First-principles data

Calculations on Al9Co2Eu (space group P6/mmm) (under uniaxial strain of +4.5% in the [1-100] direction) with DFT (PBE) yield a total magnetic moment per atom of 0.6 μ_B/atom.
Calculations on Cu2MnSn (space group Cmcm) (-2.25% equibiaxial strain in (100)) with DFT (PBEsol) yield a total magnetic moment per atom of 0.8 μ_B/atom. When unstrained Cu2MnSn (Fm-3m) is measured, the saturation moment per atom is 1.02 μB (printed as average moment per Mn atom).
Calculations on BiCrS2Br2 (space group Pmm2) (+3.6% uniaxial strain along [010], other dimensions held) with rev-vdW-DF2 yield a total magnetic moment per atom of 0.5 μ_B/atom.
With DFT (PBE), we obtain for bcc Fe (space group Im-3m) a total magnetic moment per atom of 2.2 μ_B/atom. In the lab, Fe (Im-3m) shows a saturation moment per atom of 2.22 μB (ground state).
With DFT (r2SCAN), we obtain for AlBi2MnO6 (space group P4/mmm) (P = 8 GPa) a total magnetic moment per atom of 0.4 μ_B/atom.
Calculations on O9Pb3Ru2Zr (space group Cmmm) with hybrid DFT (HSE06) yield a total magnetic moment per atom of 0.3 μ_B/atom.
Calculations on CrMo2N6Zr3 (space group P3m1) with DFT (PBE) (remark: not the ground state) yield a total magnetic moment per atom of 0.2 μ_B/atom.
With DFT (PBE), we obtain for CrNiSe2 (space group P-3m1) (under uniaxial strain of +1.6% in the [1-100] direction) a total magnetic moment per atom of 0.6 μ_B/atom.
Calculations on Fe2PtNi (space group Cmmm) (-3% uniaxial strain along [001]) with DFT (PBEsol) yield a total magnetic moment per atom of 1.6 μ_B/atom.
With PBE+D3, we obtain for CuGaO2 (space group P3m1) (P = 2 GPa) a total magnetic moment per atom of 0.0 μ_B/atom.
Calculations on Cs4CuCrF8 (space group I4/mcm) with DFT (r2SCAN) yield a total magnetic moment per atom of 0.3 μ_B/atom.
With PBE+U, we obtain for CoRhO3 (space group Cmcm) a total magnetic moment per atom of 0.0 μ_B/atom.
Calculations on Ba2La2MnO6 (space group I4/mmm) with vdW-DF-C09 yield a total magnetic moment per atom of 0.4 μ_B/atom.
Calculations on NiAs-type CrTe (AFM, alternating (0001) planes) with DFT (PBE) yield a total magnetic moment per atom of 0.0 μ_B/atom. When CrTe (P63/mmc) is measured, the saturation moment per atom is 1.2 μB.
With DFT (PBEsol), we obtain for MgMn6Sn6 (space group P6/mmm) (AFM, alternating (0001) planes) a total magnetic moment per atom of 0.0 μ_B/atom.
With PBE+U, we obtain for EuCrAl3 (space group P63/mmc) a total magnetic moment per atom of 0.0 μ_B/atom.
Calculations on B2CoFe (space group Amm2) (under uniaxial strain of +2% in the [100] direction) with WC yield a total magnetic moment per atom of 0.2 μ_B/atom.
With DFT (PBE), we obtain for CoZn2O3 (space group Cmc21) (spins ferromagnetic) a total magnetic moment per atom of 0.5 μ_B/atom.
With DFT (r2SCAN), we obtain for C1b MnPtSb a total magnetic moment per atom of 1.4 μ_B/atom. In the lab, it shows a saturation moment per atom of 1.38 μB (C1b, 0 K, slowly cooled from 850 C, ordered).
With DFT (PBEsol), we obtain for Fe2MnNi9 (space group Cmmm) a total magnetic moment per atom of 1.2 μ_B/atom.
With revPBE, we obtain for AlMg2Mn3Te8 (space group R-3m) a total magnetic moment per atom of 0.8 μ_B/atom.
Calculations on Br6Na2Os (space group Fm-3m) with WC yield a total magnetic moment per atom of 0.2 μ_B/atom.
Calculations on MnNi2Si (space group P4_2/mmc) with DFT (PBEsol) (remark: not the ground state) yield a total magnetic moment per atom of 0.9 μ_B/atom.
Calculations on Hf3N5V2 (space group Immm) (fixed Hf3Zr2N5 cell) with DFT (PBEsol) (remark: doubtful) yield a total magnetic moment per atom of 0.3 μ_B/atom.
Calculations on NiFe (space group P2/m) (+1.5% shear strain between [100] and [010]) with DFT (PBE) yield a total magnetic moment per atom of 1.6 μ_B/atom. When unstrained Fe0.5Ni0.5 (alloy, Fm-3m) is measured, the saturation moment per atom is 1.69 μB (experimental value quoted from Swartzendruber et al.).
Calculations on CoNiPt2 (space group Pmmm) with DFT (r2SCAN) yield a total magnetic moment per atom of 0.9 μ_B/atom.
Calculations on AuLaNi4 (space group P-6m2) with DFT (PBEsol) yield a total magnetic moment per atom of 0.2 μ_B/atom.
Calculations on wurtzite NiO (fixed ZnO cell) with DFT (PBEsol) yield a total magnetic moment per atom of 1.0 μ_B/atom.
With DFT (PBE), we obtain for CoO3Sc (space group P6_3/mmc) (P = 3 GPa) a total magnetic moment per atom of 0.3 μ_B/atom.
With LAK, we obtain for Cr3NiBi4 (space group P-3m1) (on the lattice of Cr3NiSb4) a total magnetic moment per atom of 1.3 μ_B/atom.
Calculations on Sc2MnSe4 (space group Fd-3m) (-4.5% uniaxial strain along [001]) with DFT (r2SCAN) yield a total magnetic moment per atom of 0.7 μ_B/atom. Measurements on unstrained Sc2MnSe4 (Fd-3m) find a saturation moment per atom of 0.6786 μB (single crystal, in a saturating field, 0.5 K, pulsed-field magnetization to 23 T).
With DFT (PBEsol), we obtain for Co9Cu5 (space group P3m1) a total magnetic moment per atom of 1.0 μ_B/atom.